Within PBEsol, chalcopyrite CuInS₂ (I4̄2d) is found to have a volume of 21 Å³ per atom. In the lab, it shows a volume of 21.20 Å³/atom (diffraction).

Within PET-OMat-S (machine-learned potential), RuZn₂Al₆ (P6̄2m) is found to have a volume of 16 Å³ per atom.

ZnGeN₂ (P6₃/mmc) was studied in r2SCAN, where its volume equals 13 Å³ per atom. Measurements on ZnGeN2 (Pna21) find a volume of 11.40 Å³/atom (diffraction).

Cu₂Al₂Te₃S (C2) was studied in PET-OMat-S (machine-learned potential), where its volume equals 25 Å³ per atom.